| formula | space group | system | theory | calculated bandgap energy [eV] | experimental value |
|---|---|---|---|---|---|
| VC | P63/mmc | - | LAK | 0.00 | VC (NaCl type, Fm-3m): band gap 0 eV (a metal, no gap) |
| rock-salt germanium selenide | #225 | - | HSE | 0.00 | GeSe (Pnma): band gap 1.13 eV (single crystal, room-temperature absorption) |
| Bi4Ga4CdPd | #21 | under 4.5 GPa | BLYP | 0.00 | - |
| TiZrGe | Cmcm | -1.2% biaxial strain in the (001) plane | GGA-PBEsol | 0.00 | - |
| ordered In0.4Ga0.6P | #160 | (0001) in-plane biaxial strain of -2.25% | GGA-PBE | 0.95 | In0.4Ga0.6P (alloy, F-43m): band gap 1.85 eV (approximate, 30-35 nm film made by In ion implantation into GaP(111) and annealing) |
| ordered GaSe0.75S0.25 | #156 | (0001) in-plane biaxial strain of +1% | HSEsol | 1.43 | - |
| CsSbNb2O7 | #123 | - | GGA-PBE | 1.46 | - |
| ordered Sn0.5Ge0.5O2 | #65 | - | PBE0@PBE | 3.49 | - |